{"compound": "VO2", "space_group": "I4/mmm, #139", "method": "GGA-PBEsol", "volume [Å^3/atom]": 23.1, "measured": "VO2 (P21/c): volume = 9.79 Å³/atom (diffraction)"}